Computed values

palladium thiophosphate (Pd3P2S8) (P-3m1, #164) by HSE06+D3 => volume 22 Å³/atom; vs measured: volume 22.54 Å³/atom (diffraction)